First-principles data

bond-order (force field) run on wurtzite cadmium(II) selenide [P6₃mc] finished: atomic volume = 28 Å³ per atom [experiment: volume = 28.05 Å³/atom (diffraction)]
DFT-PBEsol run on ordered Ba₀.₂₅Sr₀.₇₅PtIn₂ [Cm] finished: atomic volume = 24 Å³ per atom
DFT-r2SCAN run on TaNb₂Mo₃ [P2/m] finished: atomic volume = 17 Å³ per atom
DFT-r2SCAN run on Rh3NiAl6 [P3m1] finished: atomic volume = 15 Å³ per atom
DFT-r2SCAN run on Ag₄Cu₂AsPSe₈ [C2] finished: atomic volume = 24 Å³ per atom
PET-OMat-S (machine-learned potential) run on TiTa₂Si₂ [P4/mbm] finished: atomic volume = 16 Å³ per atom
SG4 run on BaCa₂Zn₁₁ [Immm] finished: atomic volume = 19 Å³ per atom
MACE-MPA-0 (machine-learned potential) run on ZnSnSb2 [I-42d] finished: atomic volume = 32 Å³ per atom
PET-OMat-S (machine-learned potential) run on Mn4FeNi5 [P4/mmm] finished: atomic volume = 12 Å³ per atom
DFT-r2SCAN run on CsAgS₃ [C2/c] finished: atomic volume = 29 Å³ per atom
DFT-PBEsol run on CdSnF₆ [P4/mmm] finished: atomic volume = 19 Å³ per atom [experiment: CdSnF6 (R-3): volume = 15.06 Å³/atom (diffraction)]
DFT-HSE06 run on CsRbHOCl [Cm] finished: atomic volume = 28 Å³ per atom
r2SCAN+D3(BJ) run on ordered Sb₂AsTe₀.₅Se₁.₅ [Cm] finished: atomic volume = 28 Å³ per atom
DFT-PBEsol run on La₂SbO₂ [I4/mmm] finished: atomic volume = 22 Å³ per atom
DFT-PBEsol run on LuNiAl2 [Cmcm] finished: atomic volume = 17 Å³ per atom
DFT-PBEsol run on MgLa₂Co₂ [Immm] finished: atomic volume = 21 Å³ per atom
DFT-HSE06 run on Sr2In3GaO8 [R-3m] finished: atomic volume = 14 Å³ per atom
MACE-MPA-0 (machine-learned potential) run on SnAu2SbBi2 [Cm] finished: atomic volume = 28 Å³ per atom
DFT (LDA) run on ordered Ba₀.₂₅Sr₀.₇₅Si₂ [P3̄m1] finished: atomic volume = 23 Å³ per atom
DFT-r2SCAN run on KCl₂ [C2/m] finished: atomic volume = 32 Å³ per atom
MACE-MPA-0 (machine-learned potential) run on Hg₂As₃Br [C2/c] finished: atomic volume = 28 Å³ per atom
DFT-PBEsol run on θ-TaN [P-6m2] finished: atomic volume = 11 Å³ per atom [experiment: volume = 10.78 Å³/atom (diffraction)]
MACE-MPA-0 (machine-learned potential) run on Y₂NiPdAs₂ [Pmc2₁] finished: atomic volume = 19 Å³ per atom
DFT-r2SCAN run on MgTiIrAl [F4̄3m] finished: atomic volume = 15 Å³ per atom